When VNi2 (Immm) is measured, the volume is 11.57 Å³/atom (diffraction).
Q: What does MEAM (force field) give for MoPt2-type VNi$_2$ (remark: doubtful: it relaxed to a cell whose proportions differ from the given one's by over 8%)?
A: The cell volume per atom is 12.1 Å3/atom.